DFT results

hexagonal RbFeCl3 (space group P6_3/mmc), ε_biax = +1% in the (0001) plane by LDA → electronic DOS in a window of about ±0.2 eV centered on the Fermi energy 1.154 states/eV per atom, spin polarization near EF -100 %, maximum spin magnetic moment on a single atom 3.416 μ_B [lab value: unstrained RbFeCl3 (P63/mmc): ordered moment 2 μB (for Fe, 1.6 K, neutron powder diffraction)]